First-principles data

Q: What does SevenNet-0 (machine-learned potential) give for InAu2Ag (P4/mmm)?
A: The volume is 19.0 Å³/atom.

Q: What does LDA give for IrVGe (F-43m)?
A: The Poisson's ratio (Hill average) is 0.354, the longitudinal speed of sound in a polycrystal is 5.271 km/s, the transverse speed of sound in a polycrystal is 2.505 km/s and the elastic Debye temperature is 335.1 K.

Q: What does MACE-MPA-0 (machine-learned potential) give for WIrO5 (Amm2)?
A: The bulk modulus is 159 GPa.

Q: What does SevenNet-0 (machine-learned potential) give for HgZn2Ge3As6 (C2)?
A: The energy of formation is -0.10 eV/atom.

Task: estimate the PET-MAD-S 1.6 (machine-learned potential) result for beta-copper(I) tetraiodomercurate(II).
Answer: volume 33.1 Å³/atom
In the lab, Cu2HgI4 (I-42m) shows a volume of 32.45 Å³/atom (diffraction).

Task: estimate the r2SCAN result for BaCuSn (P-6m2).
Answer: density of states within about 0.2 eV of the Fermi level 0.740 states/eV per atom, mean Fermi velocity 4.079 10⁵ m/s, Drude plasma energy (mean over directions) 4.139 eV, Drude plasma energy (in the basal plane) 4.975 eV, Drude plasma energy (along c) 1.380 eV and resistivity times mean free path, ρλ (mean over directions) 18.71 10⁻¹⁶ Ω m²

Task: estimate the r2SCAN result for ordered CsCaAs0.5P0.5 (P4mm).
Answer: lowest optical phonon at the zone centre (negative if imaginary) 46.18 cm⁻¹, mean lattice thermal conductivity at 300 K 1.446 W/(m K), lattice thermal conductivity across the c axis at 300 K 1.805 W/(m K), lattice thermal conductivity along the c axis at 300 K 0.730 W/(m K) and mean lattice thermal conductivity at 300 K with a single isotope of each element 1.462 W/(m K)

Task: estimate the MS1 result for Au3Ti (Pm-3m) (remark: doubtful: it includes the strain energy of another functional's geometry).
Answer: energy of formation -0.27 eV/atom

Task: estimate the HSE12s result for LuAlCO (P63mc) (on the lattice of ScAlCO).
Answer: theoretical smallest direct gap 3.432 eV

Q: What does r2SCAN0 give for MnSbO2I (P21/m) (on the lattice of CdSbO2I)?
A: The net moment is 1.00 μB/atom.

Q: What does r2SCAN+D3(BJ) give for SnLiCsBr2Cl4 (C2)?
A: The volume is 32.9 Å³/atom.

Q: What does r2SCAN give for Zr2HfS6 (C2/m)?
A: The mean distance from Zr to its 6 nearest neighbours is 2.564 Å and the mean distance from Hf to its 6 nearest neighbours is 2.539 Å.

Q: What does r2SCAN give for CdHgZn2S4 (P-42m)?
A: The hole mass (harmonic mean over directions) is 0.320 m_e.

Task: estimate the PET-MAD-S 1.6+D3(BJ) (machine-learned potential) result for MoCaN2 (P63/mmc) (remark: without LO-TO splitting).
Answer: top optical phonon 748 cm-1

Task: estimate the r2SCAN result for ordered Hf0.5Ti1.5CAs (P3m1).
Answer: phonon-limited resistivity at 300 K 50.7 μΩ cm

Task: estimate the r2SCAN result for Cu4InLa3O8 (R-3m).
Answer: volume 17.0 Å³/atom

Task: estimate the HSE06 result for Ir2Mn (Cmmm).
Answer: density of states within about 0.2 eV of the Fermi level 0.700 states/eV per atom, spin polarisation near the Fermi level 30.55 % and largest spin moment on one atom 4.070 μB

Task: estimate the r2SCAN+rVV10 result for GaAl4Pt (P4/mmm).
Answer: volume 17.5 Å³/atom

Task: estimate the r2SCAN result for K2RbBiF6 (R3) (+2% biaxial strain in the (11-20) plane).
Answer: lattice constant c 16.52 Å, density 3.839 g/cm³, mean distance to the nearest neighbour 2.386 Å, shortest distance from K to its first shell of neighbours 2.612 Å, longest distance from K to its first shell of neighbours 2.745 Å and strain normal to the (11-20) plane -2.011 %

Task: estimate the MACE-MPA-0+D3(BJ) (machine-learned potential) result for Zn5S2SeTe2 (R3m) (remark: without LO-TO splitting).
Answer: top optical phonon 313 cm-1

Task: estimate the PBEsol result for NiLaGe (P-6m2).
Answer: bulk modulus 95 GPa

Task: estimate the HSE06 result for FeTiO3 (Amm2).
Answer: lowest optical phonon at the zone centre (negative if imaginary) 32.69 cm⁻¹

Task: estimate the r2SCAN+SOC result for RhPt3 (P63/mmc).
Answer: volume 15.0 Å³/atom

Task: estimate the PET-OMat-S+D3(BJ) (machine-learned potential) result for CuCs5Sb2 (R-3m).
Answer: volume 43.3 Å³/atom